AuO2Pb (P-1, no. 2); r2SCAN meta-GGA; volume 17.3 Å^3/atom
Co2MgO4 (Fd-3m, no. 227); r2SCAN meta-GGA; volume 9.4 Å^3/atom
F5TlZr (P21/c, no. 14); r2SCAN+rVV10; volume 14.6 Å^3/atom [measured: volume 15.10 Å³/atom (diffraction)]
SrLaEuNbO6 (P-1); r2SCAN meta-GGA; volume 14.9 Å^3/atom
Hf3Lu4O12 (P-1, no. 2); r2SCAN meta-GGA; volume 12.6 Å^3/atom
FeS8Ta4 (P63/mmc, no. 194); r2SCAN+rVV10; volume 17.8 Å^3/atom
FeMn3S6 (P1, no. 1); r2SCAN meta-GGA; volume 18.5 Å^3/atom
O3-type CrNaO2; r2SCAN meta-GGA; volume 10.1 Å^3/atom
AuCa4Pd (Pmn21, no. 31); r2SCAN meta-GGA; volume 27.9 Å^3/atom
In4As3S (I-42m); r2SCAN+rVV10; volume 28.6 Å^3/atom
BaBiCu (P63/mmc, no. 194); r2SCAN+rVV10; volume 30.2 Å^3/atom [measured: volume 30.43 Å³/atom (diffraction)]
Ni5SnSe2 (I4/mmm); DFT (PBEsol); volume 15.0 Å^3/atom